Simulation summary

AgBiOTe in P4/nmm, #129 by DFT-r2SCAN (remark: without LO-TO splitting) => highest optical phonon frequency at Γ 374 cm-1
Ga2AsSb in Cm, #8, -3% uniaxial strain along [100] by DFT-r2SCAN (remark: without LO-TO splitting) => highest optical phonon frequency at Γ 268 cm-1
CdTl2SiSe4 in I-42m, #121 by SOGGA11 (remark: doubtful: it relaxed to a cell whose proportions differ from the given one's by over 8%) => volume per atom 39.7 Å³/atom
Sc3WO in Pm-3m by N12-SX => theoretical VBM–CBM gap 0.00 eV
cubic BN, +3.6% uniaxial strain along [001] by DFT-HSE06 => volume per atom 6.0 Å³/atom; vs experimental value: unstrained BN (F-43m): volume = 5.91 Å³/atom (diffraction)
AlBN2 in Cm, #8, +1.5% biaxial strain in the (001) plane by r2SCAN+rVV10 => unit-cell parameter a 5.718 Å, b lattice parameter 2.751 Å, lattice parameter c 4.795 Å, mass density 2.982 g/cm^3, mean nearest-neighbour distance 1.591 Å, minimum distance from N to its nearest neighbors 1.496 Å
Pb4SnSe5 in R-3m, #166 by DD-PBE0 => theoretical E_g (direct) 0.329 eV
Ta2NbCo6Ga3 in Immm, #71 by DFT (LDA) (remark: doubtful: it includes the strain energy of another functional's geometry) => formation energy per atom -0.38 eV/atom
CuAuAg4 in C2/m by DFT-HSE06 => theoretical VBM–CBM gap 0.00 eV
KHSe in I4mm, #107 by vdW-DF2 => formation energy per atom -0.81 eV/atom; vs experimental value: KHSe (R-3m): formation enthalpy = -150 kJ/mol
SrVZnF6 in P312 by WC => highest spin moment of any atom 2.685 Bohr magnetons
Y2CN2O2 in P-3m1, #164, +4.5% shear strain between [11-20] and [1-100] by DFT-PBEsol (remark: without LO-TO splitting) => highest optical phonon frequency at Γ 2115 cm-1
NbTiC2 in Pmmn, #59 by DFT-r2SCAN => dimensionless electron–phonon coupling λ_el-ph 0.613, 300 K electron mean free path 5.111 nm
BaHfSb2 in R-3m by DFT-PBEsol => volume per atom 30.8 Å³/atom
Si2MoVN4 in P3m1, #156 by DFT-PBEsol => volume per atom 10.2 Å³/atom
HfPt2Ag in I4/mmm, #139 by DFT-PBEsol => elastic constant C13 177.2 GPa, elastic constant C33 321.8 GPa, elastic constant C44 114.4 GPa, Drude ħω_p (rms average over x, y and z) 4.859 eV, intraband plasma frequency ω_p (E ∥ ab) 4.191 eV, ħω_p,c 5.976 eV
NbRu2Mn in Fm-3m by DFT-HSE06 => magnetic moment per atom 1.10 μB per atom
Na2InAsIBr5 in P1, #1 by DFT-r2SCAN (remark: without LO-TO splitting) => highest optical phonon frequency at Γ 176 cm-1
Mg4IrCu in I422, #97 by r2SCAN-L => mean density of states in a window of roughly ±0.4 eV centred on E_F 0.294 states/eV per atom
Ti4Co2Al3Ga3 in I4/mmm, #139 by DFT-r2SCAN => volume per atom 14.3 Å³/atom
Ta2Ge in I4/mmm, #139, on the lattice of Ta2Sn by DFT (LDA) => theoretical VBM–CBM gap 0.00 eV; vs experimental value: unstrained Ta2Ge (phase not stated): band gap = 0 eV (a metal, no gap)
Sr4CdAg3In4 in Pm, #6 by SevenNet-0 (machine-learned potential) => formation energy per atom -0.43 eV/atom
Sr3Ti2SnO9 in P-3m1, #164, -1.2% uniaxial strain along [11-20] by DFT-HSE06 => theoretical E_g (direct) 4.294 eV
Ta2ZnAl in Amm2, #38, +2% biaxial strain in the (001) plane by PET-MAD-S 1.6 (machine-learned potential) (remark: without LO-TO splitting) => highest optical phonon frequency at Γ 371 cm-1